DFT results

SevenNet-l3i5 (machine-learned potential) predicts that Ag1 Sb1 Se1 Te1 (P3m1) has an elastic constant C44 of 4.48 GPa.
r2SCAN predicts that O9 Sr3 Ti1 V2 (P-3m1) has a magnetic moment of 0.13 μB per atom.
LAK predicts that gold dioxide (AuO2) (Fmmm) (+1.5% (001) biaxial strain) has a density of states within about 0.2 eV of the Fermi level of 0.783 states/eV per atom and a mean Fermi velocity of 2.507 10⁵ m/s.
PBEsol gives Ge1 O4 Zr1 (P2_1/c) a calculated smallest direct gap of 2.333 eV.
PBE+U gives Mn1 O6 Pr2 Rh1 (P2_1/c) a formation energy of -2.71 eV per atom.
PBEsol predicts that CuPt-type GaAs0.5Sb0.5 (+0.8% (11-20) biaxial strain) has a lattice constant a of 4.188 Å, a lattice constant c of 20.60 Å, a density of 5.386 g/cm³, a mean distance to the nearest neighbour of 2.512 Å, a shortest distance from Sb to its first shell of neighbours of 2.597 Å and a longest distance from Sb to its first shell of neighbours of 2.663 Å.
PBEsol predicts that L12 TiPd3 (remark: without LO-TO splitting) has a highest zone-center phonon of 219 cm⁻¹.
rigid-ion Morse (force field) gives tetragonal BaTiO3 (P4mm) (+1% biaxial strain in the (110) plane) a volume of 13.0 Å³ per atom. When unstrained BaTiO3 (P4mm) is measured, the volume is 12.85 Å³/atom (diffraction).